When a potassium atom occupying a calcium lattice site (site 1 of 2) in rhombohedral calcium ruthenium silver oxide (Ca$_{2}$RuAgO$_{6}$) (R3) (site fraction 1/14) is calculated with r²SCAN+D3(BJ)-ATM, the substitution energy is 4.5 eV.
When a neutral Si vacancy (6-fold site) in Co6ZrSi4 (P-6m2) (33-atom cell) is calculated with LDA, the density of electronic states g(E) within roughly 0.4 eV on either side of the Fermi level is 0.819 states/eV per atom, the cell spin magnetic moment is 0.034 μB and the maximum local spin moment is 0.007 μB.
When Ir substituting for Pt in WPt2 (Immm) (1 in 18) is calculated with r2SCAN, the cell parameter a is 2.770 Å, the b-axis length is 3.947 Å, the cell length c is 8.310 Å, the average distance from the dopant site to its 12 nearest neighbors is 2.765 Å and the change in cell volume per atom is -0.167 %.
We ran HISS on the (010) face of orthorhombic potassium sodium palladium sulfide (KNaPdS$_{2}$) (Cmc2$_{1}$) (22.0 Å thin film) and found that its valence band maximum below the vacuum level is 4.6 eV.
We ran PBEsol on the neutral nitrogen vacancy (site 3 of 3) in tetragonal Hf$_{3}$CN$_{2}$ (P4/mmm) (vs. pure elements, 48 atoms/cell) and found that its formation energy is 3.7 eV.
When the (100) surface of BaLaAu4 (I-4m2) (8.4 Å film) is calculated with HISS, the density of electronic states g(E) within roughly 0.2 eV on either side of the Fermi level is 0.426 states/eV per atom.
We ran SevenNet-0 (machine-learned potential) on tetragonal NiPdAuZn$_{3}$ intermetallic (I4/mmm) (remark: doubtful: it relaxed to a cell whose proportions differ from the given one's by over 8%) and found that its Hill shear modulus is 19.25 GPa, its polycrystalline Young's modulus (Hill) is 55.09 GPa, its maximum zone-centre phonon frequency ω$_{max}$ of the modelled cell is 201.9 cm-1, its enthalpy of mixing ΔH$_{mix}$ from the P4/mmm end members NiAu$_{2}$Zn$_{3}$ and NiPd$_{2}$Zn$_{3}$ is -10.58 meV atom⁻¹, its VRH Poisson's ratio is 0.431 and its polycrystalline longitudinal sound velocity is 3.819 km/s.
We ran vdW-DF-cx on Zn6S2TeSe3 (P1) (remark: doubtful: it includes the strain energy of another functional's geometry) and found that its formation energy from the elements is -0.6 eV per atom.
When tetragonal CdGa$_{2}$SiAs$_{4}$ (I$\bar{4}$2m) is calculated with PET-OMat-S (machine-learned potential), the bulk modulus B is 58 GPa.
We ran r2SCAN on Co2FeAl (Fm-3m) and found that its density of electronic states g(E) within roughly 0.4 eV on either side of the Fermi level is 0.342 states/eV per atom, its DOS spin polarization near E$_{F}$ is 9.44 % and its maximum local spin moment is 2.906 μB. Measurements on CoFe0.5Al0.5 (Pm-3m) find an ordered moment of 2.68 μB (film, 10 nm, for Fe, 300 K, XMCD sum rules).
We ran r²SCAN+D3(BJ)-ATM on tetragonal VPt$_{14}$Zn intermetallic (P4/mmm) and found that its density of electronic states g(E) within roughly 0.4 eV on either side of the Fermi level is 1.039 states/eV per atom.
When Cu substituting for Ni in NiTiO3 (R3c) (1 in 8) is calculated with r2SCAN (remark: not the ground state; doubtful), the cell spin magnetic moment is 13 μB and the maximum local spin moment is 1.649 μB.